Computed values

Q: What does HSE06+D3 give for AlGaInTe₃ (Cm)?
A: The volume is 32.9 Å³ per atom.

Task: estimate the HSE06+D3(BJ) result for Nb₁₀SeO₃ (Amm2).
Answer: volume 15.3 Å³ per atom

Q: What does DFT-PBEsol give for CsRbNa2Zn2S4 (C2)?
A: The volume is 25.5 Å³ per atom.

Q: What does DFT-PBEsol give for ZrTi3O8 (Cm)?
A: The volume is 12.5 Å³ per atom.

Q: What does DFT-PBEsol give for ordered Na₀.₂₅Li₀.₇₅S (C222)?
A: The volume is 22.2 Å³ per atom.

Task: estimate the PET-MAD-S 1.6 (machine-learned potential) result for La₈Sb₂Te₄SeS (C2/m).
Answer: volume 32.4 Å³ per atom

Task: estimate the DFT-r2SCAN result for BaGa4 (I4/mmm).
Answer: volume 22.4 Å³ per atom
Measurements on BaGa4 (I4/mmm) find a volume of 22.48 Å³/atom (diffraction).

Task: estimate the GFN1-xTB (tight binding) result for PtSe (Fm3̄m).
Answer: volume 18.7 Å³ per atom

Q: What does PET-OMat-S (machine-learned potential) give for NiCuCo₃ (Cm)?
A: The volume is 11.0 Å³ per atom.

Task: estimate the DFT-r2SCAN result for Sc5ZrSb6 (C2/m).
Answer: volume 25.3 Å³ per atom

Q: What does DFT-r2SCAN give for Mn2FePdCoNi (I4mm)?
A: The volume is 12.9 Å³ per atom.

Task: estimate the MACE-MPA-0 (machine-learned potential) result for NiCu₄Pt₂Rh (I4/mmm).
Answer: volume 13.2 Å³ per atom

Q: What does MACE-MPA-0 (machine-learned potential) give for Ca3TeC3 (P-6m2)?
A: The volume is 20.2 Å³ per atom.

Task: estimate the rev-vdW-DF2 result for Cr3Pd (Pm-3n).
Answer: volume 12.3 Å³ per atom

Q: What does DFT-PBEsol give for NdO₂ (C2/m)?
A: The volume is 13.9 Å³ per atom.

Task: estimate the DFT-r2SCAN result for Ni₅Rh₄Cr₄ (I4/m).
Answer: volume 11.8 Å³ per atom